Q: What does BLYP give for ZrRhP [F-43m]?
A: The mean atomic volume is 19 Å³ per atom.

Q: What does HISS give for tetragonal V₂CO [I4₁/amd]?
A: The mean atomic volume is 9 Å³ per atom.

Task: estimate the PBEsol result for orthorhombic Na₂ZnSiS₂Se₂ [Fmm2] (+2.4% biaxial strain in the (010) plane).
Answer: mean atomic volume 25 Å³ per atom

Q: What does Stillinger-Weber (force field) give for CdZn7S4Se4 [P3m1]?
A: The mean atomic volume is 22 Å³ per atom.

Q: What does HSE03 give for orthorhombic Rh₂Ni₂Mg₃In [Fmmm] (+3% biaxial strain in the (100) plane)?
A: The mean atomic volume is 15 Å³ per atom.

Task: estimate the r2SCAN result for monoclinic Y₄Te₃SeS₃ [C2].
Answer: mean atomic volume 28 Å³ per atom

Q: What does MACE-MPA-0 (machine-learned potential) give for elpasolite (dipotassium sodium hexafluoroaluminate)?
A: The mean atomic volume is 14 Å³ per atom.
In experiments on it, the volume is 13.36 Å³/atom (diffraction).

Task: estimate the HSE12+SOC result for orthorhombic Ca₆PtAg [Amm2] (+0.75% uniaxial strain along [010]).
Answer: mean atomic volume 33 Å³ per atom

Q: What does PET-OMat-S (machine-learned potential) give for trigonal Sn₂SiC [P3m1] (-1% uniaxial strain along [0001])?
A: The mean atomic volume is 22 Å³ per atom.

Q: What does r2SCAN give for cubic Ce₃CrN [Pm3̄m] (remark: doubtful)?
A: The mean atomic volume is 24 Å³ per atom.

Task: estimate the r2SCAN result for Ta2VN3 [P-62c].
Answer: mean atomic volume 11 Å³ per atom

Task: estimate the LDA result for RbLiSe [P4/nmm].
Answer: mean atomic volume 25 Å³ per atom

Q: What does r2SCAN+rVV10 give for trigonal ZrTa₃Al₂C₂ [P3m1]?
A: The mean atomic volume is 15 Å³ per atom.

Q: What does PBEsol give for orthorhombic ZrNi₅ [Cmmm] (+1.6% uniaxial strain along [010])?
A: The mean atomic volume is 12 Å³ per atom.

Task: estimate the LDA result for triclinic CaGa₂S₃Se [P1].
Answer: mean atomic volume 22 Å³ per atom

Task: estimate the r2SCAN result for monoclinic PbCdSn₂Se₄ [P2/m] (+0.8% biaxial strain in the (001) plane).
Answer: mean atomic volume 27 Å³ per atom

Q: What does r2SCAN give for orthorhombic MgRh₃B [Amm2]?
A: The mean atomic volume is 13 Å³ per atom.

Task: estimate the HSEsol result for rhombohedral La₂Rh₃Ge [R3̄m] (-3% biaxial strain in the (0001) plane).
Answer: mean atomic volume 18 Å³ per atom

Q: What does MS-PBEl give for orthorhombic WRh₂ [Immm]?
A: The mean atomic volume is 14 Å³ per atom.

Q: What does SevenNet-0+D3(BJ) (machine-learned potential) give for gallium arsenide?
A: The mean atomic volume is 23 Å³ per atom.
Experiment gives it a volume of 22.59 Å³/atom (diffraction).

Q: What does CHGNet 0.3.0 (machine-learned potential) give for orthorhombic LiTlCl₂ [Cmcm] (-3% biaxial strain in the (010) plane)?
A: The mean atomic volume is 26 Å³ per atom.

Task: estimate the r2SCAN result for tetragonal palladium monosilicide [P4/nmm].
Answer: mean atomic volume 14 Å³ per atom
As measured, PdSi (Pnma) has a volume of 14.65 Å³/atom (diffraction).

Task: estimate the PBEsol+D3(BJ) result for orthorhombic MgCdZnTe₃ [Imm2].
Answer: mean atomic volume 31 Å³ per atom

Q: What does r2SCAN give for orthorhombic TaRuAgNi [Pmmm]?
A: The mean atomic volume is 14 Å³ per atom.

Task: estimate the PBEsol result for trigonal Sc₂HfRh₂ [P3̄m1].
Answer: mean atomic volume 19 Å³ per atom

Task: estimate the r2SCAN result for AgBS2 [I-42d] (-3% biaxial strain in the (001) plane).
Answer: mean atomic volume 16 Å³ per atom

Task: estimate the MS0 result for Ca2AuSb [Fm-3m].
Answer: mean atomic volume 26 Å³ per atom

Task: estimate the MACE-MPA-0 (machine-learned potential) result for monoclinic ZnCdHgSe₂Te [Cm].
Answer: mean atomic volume 30 Å³ per atom

Task: estimate the r2SCAN result for TaW3Ni2 [Fmm2].
Answer: mean atomic volume 14 Å³ per atom

Q: What does LDA give for tetragonal TaZn₃ [P4/mmm]?
A: The mean atomic volume is 14 Å³ per atom.

Q: What does PBEsol give for trigonal Ga₃AlAs₂Sb₂ [P3m1] (-2% biaxial strain in the (11-20) plane)?
A: The mean atomic volume is 25 Å³ per atom.

Task: estimate the r2SCAN result for L12 VIr₃.
Answer: mean atomic volume 14 Å³ per atom
Measurements on VIr3 (Pm-3m) find a volume of 13.83 Å³/atom (diffraction).